When BiPbTe2 [#166] is calculated with r²SCAN, for the best-conducting or the mean polarisation (remark: above a zero of ε1 at 1.44 eV that is too damped to count), the energy of the lowest plasmon for the best-conducting or the mean polarisation is 6.53 eV.
When rock-salt LuTe is calculated with r²SCAN, for the best-conducting or the mean polarisation, the energy of the lowest plasmon for the best-conducting or the mean polarisation is 2.64 eV.
When As2MgSi [#21] is calculated with HSE06, the theoretical least direct gap is 1.63 eV. In experiments on As2MgSi (I-42d), the band gap is 1.83 eV.
We ran r2SCAN on Hf4In3Li3Ni4Sn [#160] (temperature: 300) and found that its lattice thermal conductivity along c at 300 K by the Boltzmann equation in r2SCAN is 8.23 W/(m K).